First-principles data

ordered Si0.25Ge0.75 (space group R3m), -3% (0001) biaxial strain by MACE-MPA-0 (machine-learned potential) (remark: without LO-TO splitting) → ω_max(Γ) 363 cm-1
TiSi3C4 (space group Amm2) by WC (remark: doubtful: it includes the strain energy of another functional's geometry) → formation energy -0.13 eV/atom
copper manganese arsenide CuMnAs (space group P4/nmm), -2% (001) biaxial strain by hybrid DFT (HSE06) (remark: not the ground state; doubtful: it relaxed to a cell whose proportions differ from the given one's by over 8%) → total magnetic moment per atom 1.61 μB/atom
francium platinum fluoride FrPtF6 (space group R-3m), -1% (0001) biaxial strain by PET-MAD-S 1.6 (machine-learned potential) (remark: doubtful: it relaxed to a cell whose proportions differ from the given one's by over 8%) → elastic strain energy 0.431 meV per atom, avg. in-plane stress (+ = tension) -0.363 GPa
WMoGa (space group I4mm) by DFT (r2SCAN) (remark: doubtful) → phonon-induced electrical resistivity parallel to the basal plane at 300 K 78.72 micro-ohm cm, phonon-limited electrical resistivity ρc at 300 K 47.79 micro-ohm cm, λ 1.924, mean free path of electrons at 300 K 2.006 nm
FrLuS2 (space group P63/mmc) by DFT (r2SCAN) → directional harmonic mean hole mass ⟨1/mh*⟩⁻¹ 0.685 m0
MnP-type PdSi, ε_[001] = -2.4%, uniaxial by hybrid DFT (HSE06) → volume per atom 14.5 Å3/atom; vs measured: unstrained PdSi (Pnma): volume = 14.51 Å³/atom (diffraction)
iron gallium silicide FeGa2Si (space group P63/mmc), fixed FeAl2Si cell by DFT (PBEsol) (remark: without LO-TO splitting) → ω_max(Γ) 379 cm-1